{"formula": "tetragonal Sr2CaRuSe6", "sg": "I4/m", "xc": "hybrid DFT (HSE06)", "lowest optical phonon at the zone centre (negative if imaginary) [cm⁻¹]": -62.15}
{"formula": "rhombohedral Sc2PbSnO6", "sg": "R3", "xc": "SevenNet-l3i5 (machine-learned potential)", "bulk modulus [GPa]": 134}
{"formula": "Ba3MgO4", "sg": "Pm-3m", "xc": "DFT (PBEsol)", "formation energy [eV per atom]": -2.33}
{"formula": "monoclinic ordered CuIn0.5Ga0.5O2", "sg": "C2/m", "xc": "DFT (PBEsol)", "mean electron effective mass [electron masses]": 0.46}
{"formula": "monoclinic ordered Ta0.5Nb0.5OBr2I", "sg": "Cm", "case": "+1.6% [001] uniaxial strain, lateral dimensions fixed", "xc": "optB86b-vdW", "theoretical smallest direct gap [eV]": 0.975}
{"formula": "rhombohedral SrBi2In2O7", "sg": "R32", "xc": "MACE-MPA-0 (machine-learned potential)", "remark": "without LO-TO splitting", "highest zone-center phonon frequency [cm⁻¹]": 666}
{"formula": "trigonal Li2SnF6", "sg": "P-31m", "xc": "mBEEF", "remark": "doubtful: it includes the strain energy of another functional's geometry", "formation energy [eV per atom]": -2.98}
{"formula": "tetragonal SrRu2As2", "sg": "I4/mmm", "xc": "DFT (PBEsol)", "density [g/cm³]": 7.652, "mean distance to the nearest neighbour [Å]": 2.594, "lattice constant a [Å]": 4.170, "lattice constant c [Å]": 10.97, "mean distance from the Sr site to its 16 nearest neighbours [Å]": 3.384, "lab value": "a = 4.171, c = 11.184 Å (ThCr2Si2-type tetragonal, powder XRD)"}
{"formula": "ZrTaFeAl3", "sg": "R3m", "xc": "DFT (PBEsol)", "volume [Å³ per atom]": 15.5}
{"formula": "orthorhombic GeSi2", "sg": "Imma", "case": "under biaxial strain of -3% in the (001) plane, other dimensions fixed", "xc": "GFN1-xTB (tight binding)", "energy relative to the unstrained cell [meV/atom]": 25.83, "mean in-plane stress, positive in tension [GPa]": -6.550}
{"formula": "rhombohedral ZrAs", "sg": "R3m", "xc": "DFT (PBEsol)", "resistivity times mean free path, ρλ (in the basal plane) [10⁻¹⁶ Ω m²]": 43.54, "resistivity times mean free path, ρλ (along c) [10⁻¹⁶ Ω m²]": 71.35, "energy relative to the P63/mmc structure [meV/atom]": 34.71}
{"formula": "tetragonal ordered BeS0.5Se0.5", "sg": "I-42d", "xc": "vdW-DF3-opt1", "remark": "doubtful", "mean electron effective mass [electron masses]": 0.36}
{"formula": "trigonal ordered ZnS0.125Se0.875", "sg": "P3m1", "xc": "Stillinger-Weber (force field)", "volume [Å³ per atom]": 22.4}
{"formula": "tetragonal CaYNi2", "sg": "P4/mmm", "case": "using the CaYPt2 cell parameters", "xc": "BLYP", "density of states within about 0.2 eV of the Fermi level [states/eV per atom]": 0.611, "mean Fermi velocity [10⁵ m/s]": 4.321}
{"formula": "cubic ScMnCo4", "sg": "F-43m", "case": "using the YMnCo4 cell parameters", "xc": "DFT (PBEsol)", "density of states within about 0.2 eV of the Fermi level [states/eV per atom]": 1.131, "spin polarisation near the Fermi level [%]": -73.95, "largest spin moment on one atom [μB]": 3.626}
{"formula": "zinc-blende GaSb", "xc": "DFT-LDA", "volume [Å³ per atom]": 27.6}